Computed values

Task: estimate the DFT (PBE) result for Os1 Re1 Si1 Ti1 in F-43m, no. 216.
Answer: formation energy -0.45 eV per atom

Q: What does DD-r2SCANH with spin-orbit coupling give for Sr3TeS2 in C2/m?
A: The excess of the least direct gap over the band gap by DD-r2SCANH is 0.47 eV.

Task: estimate the HSE06 hybrid DFT result for Be2 H7 La1 in R-3, no. 148.
Answer: theoretical least direct gap 4.26 eV

Task: estimate the r2SCAN meta-GGA result for Ba2 Hg1 I2 O2 in C2/m, no. 12.
Answer: share of O p in the valence edge 22 %

Q: What does r2SCAN meta-GGA give for Ca1 O12 Pd3 Ti4 in Im-3, no. 204?
A: The volume is 10.5 Å³ per atom.
Measurements on it find a volume of 10.54 Å³/atom (300 K, diffraction).

Task: estimate the r2SCAN+rVV10 result for Eu1 K1 O4 P1 in P21/m, no. 11.
Answer: formation energy -2.84 eV per atom

Task: estimate the r2SCAN meta-GGA result for KNO3 in R3m.
Answer: volume 15.1 Å³ per atom
Experiment gives it a volume of 15.92 Å³/atom (diffraction).

Q: What does HSE06 hybrid DFT give for Al1 B3 O6 in P21, no. 4?
A: The theoretical band gap is 8.42 eV.

Task: estimate the r2SCAN+U result for Li2CoMn3O8 in R-3m.
Answer: volume 9.9 Å³ per atom

Q: What does r2SCAN meta-GGA give for Mg2TeSe in P-6m2?
A: The theoretical band gap is 1.74 eV.

Q: What does r2SCAN+rVV10 give for Cd1 Te1 in P63/mmc, no. 194?
A: The formation energy is -0.37 eV per atom.
In the lab, Cd1 Te1 (zincblende, F-43m) shows a formation enthalpy of -22.1 kcal/mol.

Q: What does r2SCAN meta-GGA give for Al1 Cd1 In1 Te4 in I-4, no. 82?
A: The density is 5.26 g/cm³, the energy above competing phases is -2 meV/atom and the cohesive energy is 2.86 eV/atom.

Q: What does r2SCAN meta-GGA give for β-tin Si?
A: The volume is 15.2 Å³ per atom.
When Si (Fd-3m) is measured, the volume is 20.02 Å³/atom (298 K, diffraction).

Task: estimate the r2SCAN with independent particles and HSE06's gap, where absorption reaches 1 per μm result for Ca1 Li1 P1 in Pnma, no. 62 (gap: HSE06, wavelength: 589, thickness: 500).
Answer: photon energy at which absorption reaches 1 per μm 2.55 eV

Task: estimate the DFT (PBE) result for B1 Os1 W2 in P212121, no. 19.
Answer: formation energy -0.16 eV per atom

Task: estimate the r2SCANh result for P3 Rb1 Zn4 in P4/mmm, no. 123.
Answer: volume 20.6 Å³ per atom
Measurements on it find a volume of 20.74 Å³/atom (200 K, diffraction).